Computed values

crystal & symmetry & case & method & remark & result & measured \\
\hline
Co3ZnF8 & P2/m, No. 10 & +3% uniaxial strain along [010] & DFT (r2SCAN) & doubtful: the cells may be in different spin or electronic states, so their differences needn't come from the stated change & calculated bandgap energy 1.68 eV & - \\
Hf3SnSe8 & C2/m, No. 12 & - & DFT (PBE) & - & DOS within ~0.4 eV of EF 0.237 states/eV per atom & - \\
CeRu2Si2 & I4/mmm, No. 139 & -1% biaxial strain in the (001) plane & DFT (PBE) & - & V/N 17.0 Å³ per atom & unstrained CeRu2Si2 (I4/mmm): volume = 17.15 Å³/atom (diffraction) \\
Tl2Te5 & I4/m, No. 87 & - & DFT (r2SCAN) & - & calculated bandgap energy 0.44 eV & - \\
B2 ScRu & Pm-3m & +1.5% biaxial strain in the (001) plane, other dimensions held & DFT (PBE) & - & average nearest-neighbor distance ⟨dNN⟩ 2.811 Å; min. Ru–1NN distance 2.811 Å; longest Ru–X distance (X = first-shell neighbor) 2.811 Å & - \\
Sc4LiPb & P-6m2 & - & DFT (PBEsol) & - & theoretical density 4.843 g/cm^3; average nearest-neighbor distance ⟨dNN⟩ 2.958 Å; lattice parameter a 4.979 Å; cell parameter along the c axis 6.290 Å; average distance from the Li site to its 11 nearest neighbors 3.141 Å & - \\
CrGa4 & Im-3m & - & DFT (PBE) & - & theoretical density 6.033 g/cm^3; average nearest-neighbor distance ⟨dNN⟩ 2.455 Å; lattice parameter a 5.669 Å; average distance from the Cr site to its 8 nearest neighbors 2.455 Å & a = 5.64 Å (PtHg4 type) \\
KTl2AsO4 & I-42m & - & DFT (PBEsol) & doubtful: the cell is unstable against strain in DFT & elastic constant C11 65.57 GPa; elastic constant C12 41.38 GPa; elastic constant C13 23.62 GPa; elastic constant C33 50.71 GPa; elastic constant C44 -0.38 GPa & - \\
CsTlCl3 & Fm-3m, No. 225 & +2% uniaxial strain along [110] & DFT (PBEsol) & - & electron band mass 0.24 m₀ & - \\
Ca6AgIn & P-6m2, No. 187 & - & MACE-MPA-0 (machine-learned potential) & - & lowest ω_opt(Γ) (< 0 if imaginary) -68.42 cm-1 & - \\
SnZrSSe3 & P3m1, No. 156 & - & PBE0 & - & calculated bandgap energy 1.76 eV & - \\
Nb2Zr3Al & R32 & - & DFT (PBE) & - & DOS within ~0.2 eV of EF 1.137 states/eV per atom & - \\
Na2PdC2 & P-3m1, No. 164 & - & DFT (PBEsol) & - & V/N 17.9 Å³ per atom & - \\
Ti3PtS8 & R-3m, No. 166 & - & hybrid DFT (HSE06) & - & calculated minimum vertical band gap 0.846 eV & - \\
epsilon-FeSi & P213, No. 198 & +1% biaxial strain in the (111) plane & TPSS & - & E_strained − E_unstrained 3.423 meV per atom; mean in-plane stress σ∥ (positive = tensile) 5.120 GPa & - \\
TaZrN2 & P-6, No. 174 & on the lattice of TaRuN2 & DFT (PBEsol) & doubtful & DOS within ~0.4 eV of EF 0.405 states/eV per atom & - \\
Ti2CdP2 & P4mm, No. 99 & at 10 GPa & DFT (PBE) & - & DOS within ~0.2 eV of EF 0.867 states/eV per atom & - \\
Ga3AsP2O12 & C2 & +0.8% biaxial strain in the (100) plane & DFT (r2SCAN) & - & V/N 13.3 Å³ per atom & - \\
Cd4SeS3 & Pm-3m & - & revTPSS & doubtful: the gap is so narrow that the bands may be crossed or inverted & calculated bandgap energy 0.11 eV & - \\
HfMoO5 & Pmn21, No. 31 & - & DFT (PBE) & - & calculated minimum vertical band gap 0.777 eV & - \\
La2Au4AgPb & R-3m, No. 166 & - & RPBE+D3 & doubtful: it includes the strain energy of another functional's geometry & E_f -0.72 eV per atom & - \\
GeSiCSn & Pmm2, No. 25 & at 8 GPa & DFT (PBEsol) & - & V/N 16.6 Å³ per atom & - \\
TiS3 & P21/m, No. 11 & - & PET-OMat-S+D3(BJ) (machine-learned potential) & - & GH 26.60 GPa; isotropic Young's modulus in the Voigt–Reuss–Hill (VRH) scheme 66.74 GPa; Poisson's ratio (Voigt–Reuss–Hill average) 0.255 & - \\
InGaO3 & R3c, No. 161 & -3% biaxial strain in the (11-20) plane & PW91 & - & electron band mass 0.17 m₀ & - \\
Cs2PbSnBr6 & I4/mmm, No. 139 & - & HSEsol & - & calculated bandgap energy 1.52 eV & - \\
CsPbBr2I & Amm2, No. 38 & - & PET-MAD-S 1.6 (machine-learned potential) & - & E_f -1.50 eV per atom & - \\
Ge3Si3N8 & R-3m & +1.5% biaxial strain in the (0001) plane & DFT (PBE) & - & lattice parameter a 5.776 Å; cell parameter along the c axis 13.97 Å; theoretical density 5.113 g/cm^3; average nearest-neighbor distance ⟨dNN⟩ 1.925 Å; min. Ge–1NN distance 1.918 Å; longest Ge–X distance (X = first-shell neighbor) 1.993 Å & - \\
B2SbAs & P-4m2, No. 115 & - & DFT (PBEsol) & - & GH 101.7 GPa; isotropic Young's modulus in the Voigt–Reuss–Hill (VRH) scheme 237.9 GPa; elastic constant C11 266.7 GPa; elastic constant C12 23.73 GPa; elastic constant C13 67.35 GPa & - \\
ordered In0.5Ga0.5Sb & Ima2, No. 46 & - & PET-MAD-S 1.6 (machine-learned potential) & - & E_f -0.22 eV per atom & - \\
Sr3AsSb & Pm-3m, No. 221 & at 1.5 GPa & DFT (PBEsol) & - & lattice parameter a 5.673 Å; theoretical density 4.179 g/cm^3; average nearest-neighbor distance ⟨dNN⟩ 3.072 Å; min. Sb–1NN distance 4.012 Å; longest Sb–X distance (X = first-shell neighbor) 4.012 Å; ΔV/V0 -4.251 % & - \\
PtO2 & - & 2D sheet, +1.6% biaxial strain in its plane & DFT (PBEsol) & - & EA 5.36 eV & - \\
ordered K0.5Li0.5NbO3 & R3, No. 146 & - & DFT (r2SCAN) & - & V/N 12.5 Å³ per atom & - \\